Compound  Space group  Functional  ΔHf [eV/atom]  experiment
Nd(OH)3  P6_3/m  r2SCAN+rVV10  -2.1  formation enthalpy -1403 kJ/mol (powder, 298.15 K, solution calorimetry)
Sr6Ti5IrV11MoO48  P1  r²SCAN  -2.9  -